Calculated properties

evGW0@r2SCAN predicts that CdHgS3SeZn2 [Pm] (+2.4% biaxial strain in (001), no Poisson relaxation) has a computed direct gap E_g,dir of 1.483 eV.
DFT (PBEsol) predicts that BeS [P42/mnm] has a computed direct gap E_g,dir of 3.739 eV.
LC-ωPBE gives HgK2Se4Sn [I-42m] (under 1 GPa pressure) a computed direct gap E_g,dir of 7.085 eV.
HSE06 hybrid DFT predicts that Pb4SSe2Te [R3m] (under 3 GPa pressure) has a computed direct gap E_g,dir of 0.715 eV.
r2SCAN+D4+SOC gives Sr3CdS4 [Pm-3m] a computed direct gap E_g,dir of 0.425 eV.
TASK predicts that TlSe-type InKS2 [I4/mcm] has a computed direct gap E_g,dir of 3.718 eV.
HSE12s+SOC predicts that F3K3O3Te [R3] has a computed direct gap E_g,dir of 5.129 eV.
MN12-SX gives NiAs-type BaO a computed direct gap E_g,dir of 3.540 eV. Measurements on BaO (NaCl type, Fm-3m) find a smallest direct gap of 3.98 eV (single crystal, 2 K, direct gap at X point).
M06-SX gives Cl3Cs2FH2 [Fmm2] (ε_[100] = +2.4%, uniaxial) a computed direct gap E_g,dir of 6.049 eV.
PBEsol0 predicts that CdF4In2 [I4/mmm] (+1.2% (001) biaxial strain) has a computed direct gap E_g,dir of 2.506 eV.
r2SCAN0 predicts that Se4Sr5Te [Immm] (ε_[001] = +3.6%, uniaxial) has a computed direct gap E_g,dir of 3.737 eV.
r2SCAN meta-GGA gives Be2S4SeZn3 [I-4m2] (+1.2% [100]/[001] shear strain) a computed direct gap E_g,dir of 3.337 eV.
HSE06 hybrid DFT predicts that B1 PbSe (+5.4% [001]/[110] shear strain) has a computed direct gap E_g,dir of 0.737 eV, a strain energy of 5.083 meV atom⁻¹ and a shear stress σ_s of 1.026 GPa. In the lab, unstrained PbSe (rocksalt, Fm-3m) shows a smallest direct gap of 0.29 eV (300 K).
HISS+SOC gives O3PbSr [R-3] (constrained to the BaPbO3 lattice) a computed direct gap E_g,dir of 3.481 eV. Experiment gives unstrained O3PbSr (Pnma) a band gap of 1.76 eV (optical).
HSE06 hybrid DFT gives O2TeY2 [I4/mmm] a computed direct gap E_g,dir of 3.067 eV.
HSE06 hybrid DFT predicts that AlI4LiNa2 [I4/mmm] has a computed direct gap E_g,dir of 1.682 eV.
DFT-LDA predicts that cristobalite-type AlPO4 [I-4] has a computed direct gap E_g,dir of 5.724 eV.
HSE06 hybrid DFT gives Ba3CaSe4 [P4/mmm] (ε_[110] = -1.5%, uniaxial) a computed direct gap E_g,dir of 2.728 eV.
r2SCAN+D3(BJ) gives Ga2MgO6Si [R3] a computed direct gap E_g,dir of 4.773 eV.
revPBE0 gives SrTe [P63/mmc] (ε_[11-20] = +2.4%, uniaxial) a computed direct gap E_g,dir of 3.658 eV. As measured, unstrained SrTe (Fm-3m) has a smallest direct gap of 3.6 eV (optical spectroscopy).
r2SCAN+D3(BJ) gives InGaS3 [Cmc21] (+1.5% biaxial strain in the (010) plane, other dimensions held) a computed direct gap E_g,dir of 2.182 eV. Experimentally, unstrained InGaS3 (P61) has a band gap of 2.73 eV (imaging spectroscopic ellipsometry).
r2SCAN meta-GGA predicts that wurtzite-kesterite Cu2S4SiZn (ε_[100] = -1%, uniaxial) has a computed direct gap E_g,dir of 2.176 eV. Measurements on unstrained Cu2S4SiZn (wurtz-stannite, Pmn21) find a smallest direct gap of 3.39 eV (single crystal, E perpendicular to c, extrapolated to 0 K, piezoreflectance).
HSE06 hybrid DFT gives rhombohedral AlLaO3 a computed direct gap E_g,dir of 5.374 eV. As measured, it has a band gap of 5.6 eV (perovskite).
DFT (PBEsol) gives Zn2SiGePAs3 [P1] a computed direct gap E_g,dir of 0.921 eV.